First-principles data

PET-OMAD-S (machine-learned potential) gives SrCaZnAs2 in Cmc21 (+1.6% biaxial strain in the (100) plane) an atomic volume of 24.9 Å3/atom.

HSE06 predicts that Ta4NbW in C2/m (-1.6% biaxial strain in the (010) plane) has an atomic volume of 17.4 Å3/atom.

r2SCAN+rVV10+SOC gives hexagonal HfCuGa in P-6m2 an atomic volume of 15.9 Å3/atom.

rVV10 gives orthorhombic CuSiO₃ (copper metasilicate) in Pmma (-0.5% (001) biaxial strain) (remark: not the ground state) an atomic volume of 11.7 Å3/atom. When unstrained CuSiO3 (R-3) is measured, the volume is 15.50 Å³/atom (diffraction).

PET-OMat-S (machine-learned potential) predicts that GaAlNAs in P2221 (+1% biaxial strain in the (010) plane) has an atomic volume of 16.7 Å3/atom.

r2SCAN+SOC predicts that K2BeGeCl6 in R3 has an atomic volume of 31.1 Å3/atom.

rev-vdW-DF2 predicts that tetragonal Cu₃InSb₂ in I4/mmm has an atomic volume of 19.8 Å3/atom.

r2SCAN predicts that LaZn2Ga3 in P6/mmm has an atomic volume of 18.9 Å3/atom.

rVV10 gives tetragonal MgBeSn₂As₄ in I-4 an atomic volume of 26.0 Å3/atom.

BLYP+D3(BJ) predicts that orthorhombic S (sulfur) in Cmcm (remark: doubtful: it relaxed to a cell whose proportions differ from the given one's by over 8%) has an atomic volume of 23.1 Å3/atom. When S (Fddd) is measured, the volume is 26.15 Å³/atom (293 K, diffraction).

HSE06+D3(BJ) predicts that monoclinic As₂OSe₂ in C2/m has an atomic volume of 19.5 Å3/atom.

r2SCAN+D3(BJ) predicts that rhombohedral H₄GeNCl₃ in R3 (at 0.5 GPa) has an atomic volume of 17.2 Å3/atom.

r2SCAN gives V2Pt3 in I4/mmm an atomic volume of 14.3 Å3/atom.

PBEsol gives orthorhombic ordered Zn₂Ga₀.₅Al₀.₅ in Pmmm an atomic volume of 15.1 Å3/atom.

rVV10 predicts that InGa7Se6S2 in P3m1 has an atomic volume of 25.4 Å3/atom.

r2SCAN+D4 predicts that orthorhombic ordered HgS₀.₇₅Se₀.₂₅ in Pmn2₁ has an atomic volume of 26.6 Å3/atom.